Simulation summary

With DFT (LDA), we obtain for Ag₂Al₂Se₃S (C2, No. 5) a mean electron effective mass of 0.14 m_e.
With SOGGA, we obtain for Ba₂AuCu₂ (R-3m, No. 166) (remark: doubtful) a density of states within about 0.2 eV of the Fermi level of 0.760 states/eV per atom.
With DFT (LDA), we obtain for rhombohedral tetraaluminium tricarbide a volume of 11.1 Å³/atom. Experiment gives it a volume of 11.42 Å³/atom (diffraction).
With DFT-PBEsol, we obtain for Ga₄PAsSb₂ (I-4, No. 82) (remark: without LO-TO splitting) a highest zone-center phonon frequency of 340 cm-1.